Calculated properties

* ordered In0.6Al0.4P (R3m), +2.4% uniaxial strain along [0001]: PBE+D3(BJ) calculated bandgap energy 1.04 eV; vs experimental value: In0.6Al0.4P (alloy, P63mc): band gap 2.23 eV (nanostructure, 300 K, photoluminescence)
* ordered Ga0.75Al0.25N (Cm): PBE calculated bandgap energy 2.03 eV; vs experimental value: Ga0.75Al0.25N (alloy): optical gap 4.2 eV (film, nanostructure, 10 K, approximate absorption edge, waveguide layer in GaN quantum dot heterostructure, photoluminescence excitation)
* cerussite (PbCO3) (Pnma), +2% biaxial strain in the (001) plane, other dimensions held: HSE06@PBE calculated bandgap energy 4.92 eV; vs experimental value: unstrained PbCO3 (Pnma): band gap 4.4 eV
* ScInN2 (Cmmm): SCAN calculated bandgap energy 1.36 eV
* HgZnSiSe2S2 (P-4), +3% biaxial strain in the (110) plane, other dimensions held: PBEsol calculated bandgap energy 0.91 eV
* ordered Ga0.25Al0.75 (C2/m): rev-vdW-DF2 calculated bandgap energy 0.00 eV
* hexagonal CdS, -1.2% biaxial strain in the (0001) plane: PBEsol calculated bandgap energy 1.06 eV; vs experimental value: unstrained CdS (greenockite, P63mc): band gap 2.4 eV
* K2SbNbO6 (Pmm2): HSE06@PBE calculated bandgap energy 2.35 eV
* Sr2RuNbO6 (P4/mmm): PBEsol+U calculated bandgap energy 0.00 eV
* NiMoAl10 (P312): AM05 calculated bandgap energy 0.00 eV
* GeBi2Sb2S7 (P3m1): rVV10 calculated bandgap energy 0.47 eV
* Y2InAl2N5 (R3m): B3LYP calculated bandgap energy 2.13 eV